Mg3Cd2ZnTe6 (P-4m2, #115) by DFT (PBEsol) -> calculated minimum direct energy gap 1.456 eV
Ca2HfSe4 (P21/m, #11) by HSE06 hybrid DFT -> calculated minimum direct energy gap 2.749 eV, directionally averaged hole effective mass (harmonic mean) 0.885 m_e
MgO (R3m, #160) by HSE06 hybrid DFT -> calculated minimum direct energy gap 5.249 eV [experiment: MgO (magnesia, Fm-3m): band gap = 7.8 eV]
C2H6Cl5SeTa (Cmc21, #36) by DFT-LDA -> calculated minimum direct energy gap 2.139 eV
In3Ga2As5 (C2, #5) by HSE06 hybrid DFT -> calculated minimum direct energy gap 0.689 eV
Y2InGaAl3As7 (Cm, #8) by evGW0@r²SCAN -> calculated minimum direct energy gap 1.836 eV
Cs2TeO2F4 (I4/mmm, #139), at a pressure of 4 GPa by WC -> calculated minimum direct energy gap 3.362 eV
CO2 (Pbcn) by vdW-DF2 -> calculated minimum direct energy gap 6.365 eV
MgSn3O4 (P4mm, #99), at a pressure of 2 GPa by rev-vdW-DF2 -> calculated minimum direct energy gap 1.872 eV
PtSnSe3 (C2/m, #12), [100]–[010] shear strain: +3.6% by HSE06 hybrid DFT -> calculated minimum direct energy gap 1.595 eV
Cu6V2S4TeSe3 (Cm), +1% biaxial strain in the (001) plane, other dimensions held by HSE06 hybrid DFT -> calculated minimum direct energy gap 1.810 eV
CaCdC2O6 (R-3, #148), cell parameters taken from CaMgC2O6 by GW (G₀W₀@PBEsol) -> calculated minimum direct energy gap 7.612 eV
PNO2F6 (C2/m), +2% biaxial strain in the (001) plane by B1WC -> calculated minimum direct energy gap 5.370 eV
C8H10N2 (P21/c, #14), at a pressure of 6 GPa by HISS -> calculated minimum direct energy gap 7.634 eV, directionally averaged hole effective mass (harmonic mean) 1.169 m_e
cinnabar-type HgSe, at a pressure of 0.5 GPa by DFT-LDA -> calculated minimum direct energy gap 0.525 eV [experiment: HgSe (F-43m) at ambient pressure: band gap = 0.0 eV (zero-gap material)]
Hg2Cd6S7Se (P3m1), on the lattice of Pb2Cd6S7Se by DFT-LDA (remark: doubtful: the gap is so narrow that the bands may be crossed or inverted) -> calculated minimum direct energy gap 0.056 eV
IrN2 (P21/c), -0.5% uniaxial strain along [010] by HSE06 hybrid DFT -> calculated minimum direct energy gap 1.757 eV, directionally averaged hole effective mass (harmonic mean) 0.385 m_e, E_strained − E_unstrained 0.693 meV/atom, uniaxial tensile stress (negative in compression) -4.611 GPa
SrCa2In4O9 (R32) by TASK -> calculated minimum direct energy gap 3.208 eV
CaS2C2O6F6 (R-3, #148), +2.4% biaxial (0001) strain at constant perpendicular cell length by GW (G₀W₀@HSE06) -> calculated minimum direct energy gap 10.70 eV
PtSi2O4 (P21/c, #14) by HSE06 hybrid DFT -> calculated minimum direct energy gap 2.186 eV
Sn3Ge5Se8 (Cm, #8), Cm-type order, 25% pairs of dissimilar atoms by HSE06 hybrid DFT -> calculated minimum direct energy gap 1.426 eV
Ba2Sc3GaO8 (P3, #143) by HISS -> calculated minimum direct energy gap 5.643 eV
Sr2SnO4 (P42/ncm, #138) by HSE06 hybrid DFT -> calculated minimum direct energy gap 4.525 eV [experiment: Sr2SnO4 (Cmce): optical gap = 4.6 eV (roughly, at an unstated temperature, by optical absorption)]
In3AlN4 (Cm, #8) by HSE06@PBE -> calculated minimum direct energy gap 1.332 eV